Simulation summary

formula, symmetry, case, method, calculated direct gap E_g^dir [eV], lab value
defect chalcopyrite zinc selenogallate, -, on the r2SCAN structure, "G0W0@r²SCAN, plus r²SCAN's shift by spin-orbit coupling", 2.77, "band gap 2.47 eV (powder, 295 K, diffuse reflectance)"
Cs2CuNbSe4, Fddd, on the r2SCAN+rVV10 structure, HSE06 with spin-orbit coupling, 2.89, -